RbNaLiSb in R3m was studied in PET-OMat-S (machine-learned potential), where its formation energy per atom equals -0.45 eV per atom.
HfTe in P-6m2 (at 4 GPa) was studied in HSE, where its calculated E_gap equals 0.00 eV.
Within PET-OMat-S (machine-learned potential), Fe2CoNi in F222 is found to have a maximum zone-centre vibrational frequency of the computational cell of 300.7 cm⁻¹.
BSi2P in I-42d was studied in HSE, where its calculated E_gap equals 0.97 eV.
InSnCrF6 in P3 was studied in r2SCAN+rVV10 (remark: doubtful), where its directional harmonic mean hole mass ⟨1/m_h*⟩⁻¹ equals 3.461 mₑ, its VRH shear modulus G equals 13.48 GPa, its isotropic Young's modulus in the Voigt–Reuss–Hill (VRH) scheme equals 34.18 GPa, its elastic stiffness constant C11 equals 63.14 GPa, its elastic stiffness constant C12 equals 38.19 GPa and its elastic stiffness constant C13 equals 12.99 GPa.
Within HSE12, NbCu in P4/mmm is found to have an average DOS within approximately ±0.2 eV of the Fermi level of 0.672 states/eV per atom and an average band velocity magnitude at E_F of 5.709 10⁵ m/s.
Within MS1, CdLaYAl in F-43m is found to have an average DOS within approximately ±0.2 eV of the Fermi level of 0.731 states/eV per atom and an average band velocity magnitude at E_F of 3.402 10⁵ m/s.
Within mBEEF, YAlF6 in Fm-3m (remark: doubtful) is found to have a directional harmonic mean hole mass ⟨1/m_h*⟩⁻¹ of 4.012 mₑ.
ordered Cd0.5Zn0.5GeO2 in Pm was studied in GGA-PBEsol, where its maximum zone-centre vibrational frequency of the computational cell equals 644.9 cm⁻¹.
NaAgLiSb in P63mc (+1% biaxial strain in the (0001) plane) was studied in PET-OMat-S (machine-learned potential), where its min. optical phonon freq. at Γ (imag. as negative) equals 23.61 cm⁻¹.
Within r²SCAN, Sc2HfN in Immm (+1.2% biaxial strain in the (001) plane) is found to have an average DOS within approximately ±0.2 eV of the Fermi level of 0.728 states/eV per atom, an average band velocity magnitude at E_F of 2.814 10⁵ m/s, an E_strained − E_unstrained of 4.335 meV per atom and an avg. in-plane stress (+ = tension) of 3.249 GPa.
Hf3Ag in P4/mmm was studied in LAK, where its calculated E_gap equals 0.00 eV.
Within HSE, NbAu2 in P6/mmm is found to have an average volume per atom of 17.1 A^3/atom. In the lab, it shows a volume of 16.89 Å³/atom (diffraction).
VNi2Zn in P4/mmm was studied in PET-OMat-S (machine-learned potential), where its VRH shear modulus G equals 75.65 GPa, its isotropic Young's modulus in the Voigt–Reuss–Hill (VRH) scheme equals 197.4 GPa, its elastic stiffness constant C11 equals 281.4 GPa, its elastic stiffness constant C12 equals 91.90 GPa, its elastic stiffness constant C13 equals 132.9 GPa and its elastic stiffness constant C33 equals 237.6 GPa.
NaTlInNbTe4 in I222 was studied in GGA-PBEsol (remark: doubtful), where its low-frequency dielectric constant equals 29.1.
InHCl in I4/mmm (at 6 GPa) was studied in GW (G0W0 from r2SCAN), where its calculated E_gap equals 3.34 eV.
CsCdSb in P63/mmc was studied in HSE, where its average volume per atom equals 41.2 A^3/atom.
Within optB88-vdW, Ta2PdAu3 in P4mm is found to have a formation energy per atom of -0.08 eV per atom.
Mg3PI3 in Pm was studied in HSE, where its calculated direct band gap equals 3.242 eV.
Within GGA-PBEsol, GaAlIn2PAs3 in Pmm2 is found to have an average volume per atom of 24.6 A^3/atom.
Within BEEF-vdW, Ir2Zn3 in P-3m1 (remark: without LO-TO splitting) is found to have a highest phonon wavenumber at q = 0 (without LO–TO splitting) of 248 cm⁻¹.
Within rev-vdW-DF2, CsSrIrH6 in F-43m is found to have a calculated direct band gap of 2.883 eV.
Within r²SCAN, CuAg2C3N3S3 in Cm (+3.6% biaxial strain parallel to (001)) is found to have a calculated direct band gap of 2.484 eV.
BeMgSe2 in P-4m2 was studied in WC, where its calculated E_gap equals 2.69 eV.